Computed values

Formula	Symmetry	Case	lab value	Theory	Remark	Result
ZrAuAl	F-43m	-	-	evGW0@r2SCAN	-	theoretical band gap 0.99 eV
Mo6RhCu	Pm-3	-	-	HISS	-	density of states within about 0.2 eV of the Fermi level 0.835 states/eV per atom
PdAuYLa	F-43m	-	-	GGA-PBEsol	-	bulk modulus 85 GPa
cubic zinc peroxide	-	-0.5% equibiaxial strain in (110)	ZnO2 (Pa-3): band gap = 4.5 eV (nanostructure, optical measurement)	PBEsol+D3	-	theoretical band gap 2.28 eV
RbSiH<sub>2</sub>	C2	(100)-plane biaxial strain: +2%, cell clamped out of plane	-	HSE03	-	theoretical smallest direct gap 2.768 eV
Si<sub>5</sub>C<sub>3</sub>	R3m	uniaxial [0001] strain of -1%	-	HSE	-	theoretical band gap 0.00 eV
AlCuNi	Imma	-	-	MACE-MPA-0 (machine-learned potential)	-	volume 12.8 Å³ per atom
GaCdCrF<sub>6</sub>	P312	-	-	SevenNet-l3i5 (machine-learned potential)	-	elastic constant C44 9.79 GPa; Poisson's ratio (Hill average) 0.359; longitudinal speed of sound in a polycrystal 3.293 km/s; transverse speed of sound in a polycrystal 1.543 km/s; elastic Debye temperature 204.3 K
InHgPdBa	R3m	-	-	HSE	-	formation energy -0.56 eV per atom
Ti2Rh	I4/mmm	-2.4% biaxial strain in the (001) plane	-	HSE	doubtful: the average over energy may be far from the value at the Fermi level itself, and can even change the other way	density of states within about 0.2 eV of the Fermi level 0.337 states/eV per atom
Ge3Pb6C	R3m	-	-	BEEF-vdW	-	density of states within about 0.2 eV of the Fermi level 0.258 states/eV per atom
Ag<sub>2</sub>MgBa<sub>3</sub>	P4/mmm	in the Ca<sub>3</sub>MgAg<sub>2</sub> lattice	-	AM05	-	density of states within about 0.2 eV of the Fermi level 0.918 states/eV per atom
Sn<sub>2</sub>Si	Imma	-	-	r2SCAN-L	-	theoretical band gap 0.00 eV
Cd3AsClI2	Pm	-	-	HSE	-	formation energy -0.69 eV per atom
Sc<sub>4</sub>GaInN<sub>6</sub>	Cm	-	-	GGA-PBEsol	without LO-TO splitting	highest zone-center phonon frequency 663 cm⁻¹
Be<sub>2</sub>SbN<sub>3</sub>	Cmc2<sub>1</sub>	-	-	PET-OMAD-S (machine-learned potential)	without LO-TO splitting	highest zone-center phonon frequency 756 cm⁻¹